* Al6P2As3Sb (Cm): GW (G0W0@PBE) calculated band gap 1.87 eV
* (110)-oriented AuPd surface (Pm-3m, No. 221), 11.4 Å thick film: LDA calculated band gap 0.00 eV
* (110)-oriented SnPtMgLi surface (F-43m, No. 216), 9.1 Å thick film: PBEsol calculated band gap 0.00 eV
* CdSnO3 (C2/m): optB88-vdW calculated band gap 0.45 eV [expt.: CdSnO3 (perovskite): band gap = 3.0 eV]
* B1 PbS: LDA calculated band gap 0.21 eV [expt.: band gap = 0.4 eV (bulk)]
* (101)-oriented FeO surface (P4_2/mmc, No. 131), 9.7 Å thick film: revPBE (remark: not the ground state) calculated band gap 0.00 eV
* MoCrTi4N6 (C2/m, No. 12): LDA calculated band gap 0.00 eV
* K2Na3Cl5 (I4/mmm), (100) surface, 8.4 Å film: PBE+D3 calculated band gap 4.32 eV
* t-HfO2: PBE0@PBE calculated band gap 7.14 eV [expt.: HfO2 (phase not stated): band gap = 5.68 eV]
* ordered ScAl0.5Ga0.5O3 (R3, No. 146): GW (G0W0@PBE) calculated band gap 6.73 eV
* Ga2AlLuO6 (Cm, No. 8): HSE06@PBE calculated band gap 4.52 eV
* TaSrO3 (R-3m, No. 166): PBEsol calculated band gap 0.00 eV
* LuB2C2 (P4/mbm, No. 127): LDA calculated band gap 0.00 eV [expt.: LuB2C2 (phase not stated): band gap = 0 eV (a metal, no gap)]
* In3Al3P3SbAs2 (P31m): HSE03 calculated band gap 0.83 eV
* 3R-MoSe2 (R3m, No. 160), 2D slab, 2-layer slab: LDA+SOC calculated band gap 1.03 eV [expt.: MoSe2 (3-layer polytype, R3m): optical gap = 1.4 eV (nanostructure, 2 layers, 4 K, photoluminescence)]
* (010)-oriented ordered Cd0.5Zn0.5S0.5Se0.5 surface (Pmc2_1, No. 26), 21.1 Å thick film: PBEsol calculated band gap 1.22 eV [expt.: Cd0.5Zn0.5S0.5Se0.5 (wurtzite, P63mc): band gap = 2.43 eV (film, 300 K, optical transmission)]